According to DFT (PBEsol), cubic Laves phase SrPd2 (space group Fd-3m, cubic) (remark: without LO-TO splitting) has a highest zone-center phonon frequency of 221 cm-1.

At the PET-OMAD-S (machine-learned potential) level, orthorhombic WMoO6 (space group Cmm2, orthorhombic) (Cmm2 configuration 1 as starting geometry) shows a lowest optical phonon at the zone centre (negative if imaginary) of -57.14 cm⁻¹.

At the PBE+D3 level, Si2As2O (space group I4/mmm) shows a density of states within about 0.2 eV of the Fermi level of 0.246 states/eV per atom.

At the DFT (PBEsol) level, orthorhombic RuCo2PdSi8 (space group Pmmm, orthorhombic) (pressurized to 8 GPa) shows a density of states within about 0.4 eV of the Fermi level of 0.294 states/eV per atom.

At the DFT (PBE) level, HfWO4 (space group Pc) shows a formation energy of -2.57 eV/atom.

According to PET-OMat-S (machine-learned potential), hexagonal AuFeP (space group P-62m, hexagonal) has a volume of 15.2 Å³/atom.

At the vdW-DF level, tetragonal HfZrN2 (space group P4/mmm, tetragonal) (remark: without LO-TO splitting) shows a highest zone-center phonon frequency of 479 cm-1.

At the DFT (PBE) level, monoclinic GeSi2O6 (space group C2, monoclinic) (under uniaxial strain of -2% in the [100] direction) shows an energy relative to the unstrained cell of 1.245 meV/atom and a uniaxial stress, positive in tension of -1.277 GPa.

At the PET-OMAD-S (machine-learned potential) level, rhombohedral Ga5AlN6 (space group R3, rhombohedral) shows a formation energy of -0.76 eV/atom.

According to revPBE, trigonal La2YLuO6 (space group P3m1, trigonal) (under uniaxial strain of +0.5% in the [11-20] direction) (remark: doubtful) has a mean electron effective mass of 1.77 m_e.

According to DFT (r2SCAN), trigonal GaIn2N3 (space group P3m1, trigonal) has a volume of 14.2 Å³/atom.

At the DFT (PBE) level, cubic KBiHf2O6 (space group Fm-3m, cubic) (remark: doubtful) shows a mean electron effective mass of 0.26 m_e.

At the DFT (PBE) level, trigonal TaWC2 (space group P3m1, trigonal) (under uniaxial strain of -3.6% in the [1-100] direction) (remark: doubtful) shows an energy relative to the unstrained cell of 5.403 meV/atom.

According to PET-OMat-S (machine-learned potential), ZrNbN2 (space group P-6m2) (+4.5% uniaxial strain along [11-20], other dimensions held) (remark: without LO-TO splitting) has a highest zone-center phonon frequency of 604 cm-1.

According to optB88-vdW, Al2GeSiO7 (space group Cm) has a mean electron effective mass of 0.46 m_e.

At the DFT-LDA level, orthorhombic Pb2SSe (space group Pmm2, orthorhombic) (remark: without LO-TO splitting) shows a highest zone-center phonon frequency of 104 cm-1.

According to HSE06@PBE, MgZnGaAl3O8 (space group R3m) has a theoretical band gap of 5.81 eV.

Experimentally, HfH2 (I4/mmm) has a volume of 8.79 Å³/atom (diffraction). At the PET-OMAD-S (machine-learned potential) level, ε-HfH2 (space group I4/mmm) shows a volume of 8.5 Å³/atom.

Experiment gives GaTe0.5Se0.5 (alloy, monoclinic, C2/m) a band gap of 1.8 eV (nanostructure, photoluminescence). According to PBE+D3(BJ), hexagonal Ga2TeSe (space group P-6m2, hexagonal) (-2.4% uniaxial deformation along [11-20], cell otherwise fixed) has a theoretical band gap of 0.40 eV.

According to SevenNet-0 (machine-learned potential), tetragonal Ti2CN (space group P4/mmm, tetragonal) (pressurized to 4 GPa) (remark: without LO-TO splitting) has a highest zone-center phonon frequency of 550 cm-1.

According to DFT (r2SCAN), NiAg11Sn3Sb (space group Pm) (-2% biaxial strain in the (100) plane) has a longest distance from Sb to its first shell of neighbours of 3.440 Å and a strain normal to the (100) plane of 3.204 %.

At the DFT (PBE) level, tetragonal Pb2BiNbO6 (space group P4/mmm, tetragonal) (in the unit cell of Ba2BiNbO6) shows a density of states within about 0.2 eV of the Fermi level of 0.175 states/eV per atom.

At the PET-OMat-S (machine-learned potential) level, rhombohedral Mg2WGeO6 (space group R3, rhombohedral) shows a shear modulus (Hill average) of 51.23 GPa, a Young's modulus (Hill average) of 135.7 GPa, an elastic constant C11 of 213.6 GPa, an elastic constant C12 of 133.8 GPa, an elastic constant C13 of 67.55 GPa and an elastic constant C33 of 204.4 GPa.

At the DFT (PBEsol) level, Sr2TiPbO6 (space group Fm-3m) (remark: doubtful) shows a hole mass (harmonic mean over directions) of 1.124 m_e.

According to DFT-LDA, trigonal SnSi3O8 (space group P3, trigonal) (remark: doubtful: it includes the strain energy of another functional's geometry) has a formation energy of -2.63 eV/atom.

According to DFT (r2SCAN), orthorhombic TiWN2 (space group Pmm2, orthorhombic) (remark: doubtful: differences from other cells or methods may come from unequal k-meshes, smearings or other settings; without LO-TO splitting) has a highest zone-center phonon frequency of 635 cm-1.

According to PBE+D3(BJ), rhombohedral InGaPAs (space group R3m, rhombohedral) (in the unit cell of InGaPSb) has a bulk modulus of 37 GPa.

According to PBE+D3(BJ), monoclinic HfSnSe3Te (space group Cm, monoclinic) has a volume of 26.8 Å³/atom.

According to DFT (PBEsol), cubic IrNiSi (space group F-43m, cubic) (in the unit cell of CoNiSi) has a density of states within about 0.2 eV of the Fermi level of 0.629 states/eV per atom, a mean Fermi velocity of 4.279 10⁵ m/s, an elastic constant C11 of 387.3 GPa, an elastic constant C12 of 348.8 GPa, an elastic constant C44 of -36.61 GPa and a largest spin moment on one atom of 0.000 μB.

At the DFT (PBEsol) level, monoclinic GeSi3C3Sn (space group C2, monoclinic) (+1.5% biaxial strain parallel to (001)) shows a volume of 14.1 Å³/atom.

At the optB88-vdW level, monoclinic Hf2ZrS6 (space group C2/m, monoclinic) (-3% biaxial strain parallel to (001)) shows a theoretical band gap of 0.52 eV.

At the DFT (PBEsol) level, RbLiS (space group P63/mmc) (on the lattice of KLiS) shows a bulk modulus of 42 GPa.